{"formula": "cubic CsO4Cl", "sg": "F-43m", "case": "+2.4% biaxial strain in the (001) plane", "xc": "PBE", "remark": "without LO-TO splitting", "top optical phonon [cm⁻¹]": 1012}
{"formula": "SiC", "sg": "Amm2", "case": "+3% biaxial strain in the (001) plane", "xc": "PBEsol", "remark": "without LO-TO splitting", "top optical phonon [cm⁻¹]": 848, "experiment": "unstrained SiC (3-layer polytype, F-43m): highest zone-centre phonon = 795 cm⁻¹ (Raman)"}